Calculated properties

## rhombohedral Ca2MgNi9 [R-3m, No. 166]
DFT-r2SCAN results
site moments (Ca): -0.05 μB

## monoclinic Mn(NH2SO3)2·4H2O [P2_1/c, No. 14]
r²SCAN+U+rVV10 results
site moments (Mn): 4.28 μB

## ZrMnCo2Ir2Al2 [P-4m2]
DFT-r2SCAN results
site moments (Zr): -0.17 μB
site moments (Mn): 3.35 μB
site moments (Co): 1.24 μB
site moments (Ir): 0.04 μB

## orthorhombic NiPS [Pmn2_1, No. 31]
DFT-r2SCAN results
site moments (Ni): 0.46 μB
site moments (S): 0.06 μB

## cubic Sr12MgGa6 [Im-3, No. 204]
DFT-r2SCAN results
site moments (Mg): -0.42 μB

## orthorhombic Y6GeSe4 [Cmcm, No. 63]
r²SCAN+rVV10 results
site moments (Ge): -0.04 μB

## trigonal TlSnVCl6 [P312, No. 149]
r²SCAN+U+rVV10 results
site moments (V): 1.80 μB

## monoclinic KMgTiCl6 [C2/c, No. 15]
r²SCAN+U+rVV10 results
site moments (Ti): 0.84 μB

## monoclinic Co6NiPt [C2/m, No. 12]
DFT-r2SCAN results
site moments (Ni): 0.73 μB
site moments (Pt): 0.35 μB

## monoclinic Cs2U2TiS6 [C2/m, No. 12]
r²SCAN+rVV10 results
site moments (U): 2.17 μB
site moments (Ti): 0.93 μB

## tetragonal NbFe4Si2 [P4_2/mnm, No. 136]
DFT-r2SCAN results
site moments (Fe): 2.39 μB
site moments (Si): -0.07 μB

## tetragonal LaNi2 [I4_1/amd, No. 141]
DFT-r2SCAN results
site moments (Ni): 0.14 μB

## orthorhombic LaY2Ru [Pnma, No. 62]
DFT-r2SCAN results
site moments (Y): 0.04 μB

## tetragonal Tl2NpF6 [P4_2/mnm, No. 136]
r²SCAN+U results
site moments (Np): 2.58 μB

## hexagonal Nb2FeNi3 [P6_3/mmc, No. 194]
DFT-r2SCAN results
site moments (Fe): 2.88 μB
site moments (Ni): 0.52 μB

## monoclinic Cd5MnCl12 [C2/m, No. 12]
r²SCAN+U+rVV10 results
site moments (Mn): 4.51 μB

## VMoCo6 [P4/mmm]
DFT-r2SCAN results
site moments (V): -0.86 μB
site moments (Mo): -0.36 μB

## tetragonal TiCo6Al [P4/mmm, No. 123]
DFT-r2SCAN results
site moments (Ti): -0.70 μB
site moments (Al): -0.08 μB

## cubic Cs2NaVBr6 [Fm-3m, No. 225]
r²SCAN+U+rVV10 results
site moments (V): 1.85 μB

## tetragonal CrFe2Pd9 [P4/mmm, No. 123]
DFT-r2SCAN results
site moments (Cr): -3.47 μB
site moments (Fe): 3.54 μB

## monoclinic BaAgF4 [C2/c, No. 15]
DFT-r2SCAN results
site moments (Ag): 0.55 μB

## cubic ScFe4Ga [F-43m, No. 216]
DFT-r2SCAN results
site moments (Sc): -0.46 μB
site moments (Fe): 2.54 μB
site moments (Ga): -0.13 μB

## VFeRuPt [Pmmm]
DFT-r2SCAN results
site moments (V): -1.42 μB
site moments (Fe): 3.12 μB
site moments (Ru): 0.89 μB
site moments (Pt): 0.17 μB

## tetragonal Hf2MnCoIr2Al2 [P-4m2, No. 115]
DFT-r2SCAN results
site moments (Hf): -0.04 μB
site moments (Mn): 3.64 μB
site moments (Co): -1.62 μB

## Na2CuPuCl8 [P-1]
r²SCAN+rVV10 results
site moments (Cu): -0.58 μB
site moments (Pu): 3.86 μB

## monoclinic V2Se3S [Pm, No. 6]
r²SCAN+rVV10 results
site moments (S): -0.09 μB

## orthorhombic FePd4Pt3 [Pmmn, No. 59]
DFT-r2SCAN results
site moments (Fe): 3.53 μB

## trigonal TlMnAlF6 [P312, No. 149]
r²SCAN+U results
site moments (Mn): 4.28 μB

## rhombohedral Rb2CaV3F12 [R-3m, No. 166]
r²SCAN+U results
site moments (V): 1.78 μB

## rhombohedral SrSc2Ni9 [R-3m, No. 166]
DFT-r2SCAN results
site moments (Sc): -0.10 μB

## monoclinic KMgVCl6 [C2/c, No. 15]
r²SCAN+U+rVV10 results
site moments (V): 1.75 μB

## Heusler Ni2MnIn
DFT-r2SCAN results
site moments (Ni): 0.52 μB
site moments (Mn): 3.85 μB
lab value: ordered moment = 0.34 μB (for Ni, 15 K, XMCD), ordered moment = 3.7 μB (for Mn, 15 K, XMCD)